formula & space group & functional & remark & enthalpy of formation [eV/atom] & measured \\
\hline
TiWO₅ & Pmc2₁ & revTPSS & doubtful: it includes the strain energy of another functional's geometry & -2.2 & - \\
erniggliite (Tl₂As₂SnS₆) & - & DFT (LDA) & doubtful: it includes the strain energy of another functional's geometry & -0.4 & - \\
BaSrTa2O6 & P4/mmm & DFT-PBEsol & doubtful: it includes the strain energy of another functional's geometry & -3.0 & - \\
ordered In₀.₇₅Ga₀.₂₅Sb & Amm2 & DFT-PBEsol & - & -0.1 & - \\
paraelectric lithium metaniobate & - & RPBE & doubtful: it includes the strain energy of another functional's geometry & -2.4 & LiNbO3 (hexagonal, R3c): formation enthalpy -1365.2 kJ/mol (298 K) \\
AgLiO & P6₃/mmc & optB88-vdW & - & -1.0 & - \\
Ta5NbN3 & Cm & RPBE & doubtful: it includes the strain energy of another functional's geometry & -0.8 & - \\
ordered Ge₀.₂₅Si₀.₇₅O₂ & Cmmm & PW91 & doubtful: it includes the strain energy of another functional's geometry & -2.3 & - \\
CrGa₄ & Im3̄m & DFT-PBEsol & - & -0.2 & - \\
ordered MnSe₀.₅Te₀.₅ & P3m1 & PET-OMat-S (machine-learned potential) & not the ground state & -0.2 & - \\
CdZn₄S₃Se₂ & R3m & r2SCAN+rVV10 & - & -0.9 & - \\
WSnS₄ & P3̄m1 & PBE+D3(BJ) & - & -0.5 & - \\
BaPb3Al2Nb2O12 & I4mm & DFT-r2SCAN & - & -2.6 & - \\
Pb3Hf2TiO9 & P4/mmm & DFT-PBE & - & -2.5 & - \\
Ti₄AlN₃ & P6₃/mmc & PET-MAD-S 1.6 (machine-learned potential) & - & -1.7 & - \\
NbMo & Pm-3m & MACE-MPA-0 (machine-learned potential) & - & -0.1 & - \\
TiN & P63/mmc & PET-MAD-S 1.6 (machine-learned potential) & - & -1.9 & TiN (rock-salt (B1), Fm-3m): formation enthalpy -338 kJ/mol, or -1.75 eV/atom (293 K) \\
Au₂HgSiTe₄ & I4̄2m & SevenNet-0 (machine-learned potential) & - & -0.1 & - \\
Ga₄As₂NSb & Pm & PET-OMat-S (machine-learned potential) & - & -0.1 & - \\
δ-titanium(II) hydride & - & DFT-PBE & - & -0.5 & formation enthalpy -144.4 kJ/mol (powder, experimental value quoted from a compilation) \\
FeB-type hafnium monosilicide & - & MS2 & doubtful: it includes the strain energy of another functional's geometry & -0.7 & formation enthalpy -142 kJ/mol (298 K) \\
Ti₄Al₂CN & P3̄m1 & MS2 & doubtful: it includes the strain energy of another functional's geometry & -1.0 & - \\
PtNiAu₂ & P2/m & DFT-PBEsol & - & 0.1 & - \\
ZrNbSi4 & F222 & DFT-PBEsol & - & -0.7 & - \\